First-principles data

r²SCAN+U gives orthorhombic BaFe<sub>3</sub>(PO<sub>4</sub>)<sub>3</sub> (Imma, #74) (remark: the magnetic order is undecided) a net spin moment of 0.00 Bohr magnetons per atom.
r²SCAN+rVV10 gives monoclinic CdSi<sub>4</sub>P<sub>4</sub>Te (P2<sub>1</sub>/m, #11) a formation enthalpy of -0.20 eV atom⁻¹.
r²SCAN+U predicts that rhombohedral lithium chromite (LiCrO<sub>2</sub>) (R3m, #160) has a V/N of 8.8 Å3/atom. As measured, LiCrO2 (R-3m) has a volume of 8.76 Å³/atom (diffraction).
r2SCAN gives Sr2TeCl2 (P-3m1) a calculated E<sub>g</sub> of 3.45 eV.
r²SCAN+D4 gives trigonal ZrTeS (P3m1, #156) a net spin moment of 0.00 Bohr magnetons per atom.
PBE predicts that tetragonal PrOs<sub>4</sub>B<sub>4</sub> (P4<sub>2</sub>/nmc, #137) (remark: 4f moments left out) has a net spin moment of 0.00 Bohr magnetons per atom.
r2SCAN predicts that tetragonal K<sub>2</sub>PtH<sub>2</sub> (I4/mmm, #139) has a ρ<sub>calc</sub> of 4.48 g/cm^3, a decomposition energy (negative if stable) of 11 meV atom⁻¹ and a cohesive energy per atom of 2.80 eV atom⁻¹.
r2SCAN gives tetragonal zinc aluminum sulfide (ZnAl<sub>2</sub>S<sub>4</sub>) (I4<sub>1</sub>/a, #88) a ρ<sub>calc</sub> of 2.30 g/cm^3 and a cohesive energy per atom of 4.04 eV atom⁻¹. Experimentally, ZnAl2S4 (wurtzite, P63mc) has a density of 2.65 g/cm³ (experimental density).
r2SCAN gives cubic CaNi<sub>4</sub>In (F-43m, #216) (spin-paired calculation) a V/N of 14.1 Å3/atom.
HSE06 predicts that Na2CuP (P63/mmc) has a calculated E<sub>g</sub> of 0.53 eV.
rev-vdW-DF2 predicts that orthorhombic TaBr<sub>2</sub>Cl<sub>3</sub> (Pmmn, #59) has a net spin moment of 0.00 Bohr magnetons per atom.
r2SCAN gives rhombohedral Mo<sub>3</sub>Ru<sub>2</sub>B<sub>2</sub>C<sub>2</sub> (R3m, #160) a net spin moment of 0.00 Bohr magnetons per atom.
r2SCAN gives tetragonal Ca<sub>4</sub>ZnN<sub>6</sub> (I4/mmm, #139) (spin-paired calculation) a ρ<sub>calc</sub> of 3.28 g/cm^3, a cohesive energy per atom of 4.17 eV atom⁻¹ and an electronic density of states at the Fermi level N(E<sub>F</sub>) of 0.20 per eV per atom.
r²SCANh gives hexagonal CuSc<sub>3</sub>SiS<sub>7</sub> (P6<sub>3</sub>, #173) a calculated minimum vertical gap between the valence and conduction bands of 2.52 eV, a ρ<sub>calc</sub> of 3.42 g/cm^3 and a decomposition energy (negative if stable) of 96 meV atom⁻¹.
PBEsol, harmonic predicts that CsZnAs (P63/mmc) (element: Cs) has a minimum PBEsol ω<sub>opt</sub> at Γ (< 0 if imaginary) of 41 1/cm, a GGA-PBEsol frequency of the top Gamma-point phonon excluding the LO shift of 233 1/cm, a lowest cell-doubling zone-boundary phonon frequency from PBEsol (imaginary frequencies given as negative) of 23 1/cm, a most negative imaginary-mode wavenumber calculated with the PBEsol functional (0 if none) of 0 1/cm, a PBEsol highest phonon frequency ω<sub>max</sub> of 252 1/cm and a ⟨ω<sub>ph</sub>⟩ from PBEsol of 111 1/cm.
r²SCAN+U gives triclinic Mg<sub>7</sub>Fe<sub>3</sub>O<sub>10</sub> (P-1, #2) a maximum local magnetic moment of 3.39 μ_B, a magnetisation μ<sub>0M</sub> of 0.00 T and a FM stabilisation energy against the most favourable competing order of -39 meV per magnetic atom.
HSE06 predicts that CaY2HfO6 (Cm) has a calculated minimum vertical gap between the valence and conduction bands of 5.36 eV, a ρ<sub>calc</sub> of 5.97 g/cm^3 and a decomposition energy (negative if stable) of 100 meV atom⁻¹.
r²SCAN+rVV10 gives trigonal Hf<sub>2</sub>SnS<sub>6</sub> (P-3m1, #164) a ρ<sub>calc</sub> of 5.45 g/cm^3, a decomposition energy (negative if stable) of 0 meV atom⁻¹ and a cohesive energy per atom of 5.30 eV atom⁻¹.
r2SCAN predicts that monoclinic U<sub>3</sub>CS (C2, #5) has a formation enthalpy of -0.74 eV atom⁻¹.
r2SCAN gives monoclinic Cr<sub>2</sub>WMoO<sub>8</sub> (C2, #5) a ρ<sub>calc</sub> of 6.89 g/cm^3, a decomposition energy (negative if stable) of 174 meV atom⁻¹ and a cohesive energy per atom of 5.76 eV atom⁻¹.
PBE predicts that Ti2NiCu (Pmmn) has a B<sub>0</sub> of 131 GPa.
derived from a Pourbaix diagram (r²SCAN+rVV10, with tabulated energies of ions and oxides) gives hexagonal TlMo<sub>3</sub>S<sub>3</sub> (P6<sub>3</sub>/m, #176) a max. ΔG<sub>pbx</sub> per Mo atom (pH 0, −0.2 to 0.2 V) of 1.00 eV.
r²SCAN0 predicts that tetragonal SrZnF<sub>4</sub> (I4<sub>1</sub>/a, #88) has a net spin moment of 0.00 Bohr magnetons per atom.
r²SCAN+U predicts that orthorhombic lithium cobalt(II) phosphate (LiCoPO<sub>4</sub>) (Cmcm, #63) has a theoretical specific energy as a cathode material for lithium batteries of 721 Wh/kg.
r2SCAN predicts that orthorhombic Ag<sub>2</sub>GeS<sub>3</sub> (Cmc2<sub>1</sub>, #36) (remark: without LO-TO splitting) has a highest-frequency Γ mode without LO–TO splitting of 415 1/cm.
r²SCAN+rVV10 predicts that cubic Ba<sub>2</sub>ScVO<sub>6</sub> (Fm-3m, #225) has a V/N of 12.9 Å3/atom.
r2SCAN gives hexagonal Ni<sub>2</sub>Ta<sub>9</sub>S<sub>6</sub> (P-62m, #189) a ρ<sub>calc</sub> of 10.66 g/cm^3, a decomposition energy (negative if stable) of -24 meV atom⁻¹, a cohesive energy per atom of 6.65 eV atom⁻¹ and an electronic density of states at the Fermi level N(E<sub>F</sub>) of 0.33 per eV per atom.
G₀W₀@r²SCAN (with r²SCAN's spin-orbit coupling added) predicts that rhombohedral CaLu<sub>2</sub>O<sub>4</sub> (R-3m, #166) has a minimum vertical band gap from one-shot GW with spin-orbit coupling of 6.17 eV and a calculated offset of the smallest direct gap above the band gap in G0W0 with SOC of 0.00 eV.
r2SCAN gives trigonal Li<sub>3</sub>Sc<sub>3</sub>Ni<sub>2</sub>Pb<sub>3</sub> (P3m1, #156) a ρ<sub>calc</sub> of 7.64 g/cm^3, a cohesive energy per atom of 3.54 eV atom⁻¹ and an electronic density of states at the Fermi level N(E<sub>F</sub>) of 0.083 per eV per atom.
PBE gives cubic Ni<sub>3</sub>Sb<sub>4</sub>O<sub>6</sub>F<sub>6</sub> (I-43m, #217) a ρ<sub>calc</sub> of 5.30 g/cm^3, a decomposition energy (negative if stable) of 79 meV atom⁻¹ and a cohesive energy per atom of 4.19 eV atom⁻¹. Experiment gives Ni3Sb4O6F6 (I-43m) a density of 5.501 g/cm³ (cubic, X-ray density).
r2SCAN gives orthorhombic CaB<sub>2</sub>C<sub>6</sub> (F222, #22) a V/N of 11.5 Å3/atom.
r2SCAN gives tetragonal NaMnFeAs<sub>2</sub> (P4<sub>2</sub>/mmc, #131) a net spin moment of 0.00 Bohr magnetons per atom.